Calculated properties

MgGeO₃ (P2₁/m), +3.6% biaxial strain in the (001) plane by HSE06+D3 -> average volume per atom 12.6 A^3/atom [observed: unstrained MgGeO3 (C2/c): volume = 10.88 Å³/atom (293 K, diffraction)]
TlSbTeO₆ (P312), +1% biaxial strain in the (0001) plane by GGA-PBEsol -> strain-induced change in total energy 2.325 meV/atom, mean in-plane normal stress in the tension-positive convention 2.226 GPa
Zn₂MnBa₂Sb₂O₂ (I4/mmm) by HSE06 hybrid DFT -> density of states N(E) averaged over approximately E_F ± 0.2 eV 0.019 states/eV per atom, largest single-site spin moment (m_max) 4.380 μ_B
Ir₅Ru (Cmmm) by OFR2 -> density of states N(E) averaged over approximately E_F ± 0.2 eV 0.877 states/eV per atom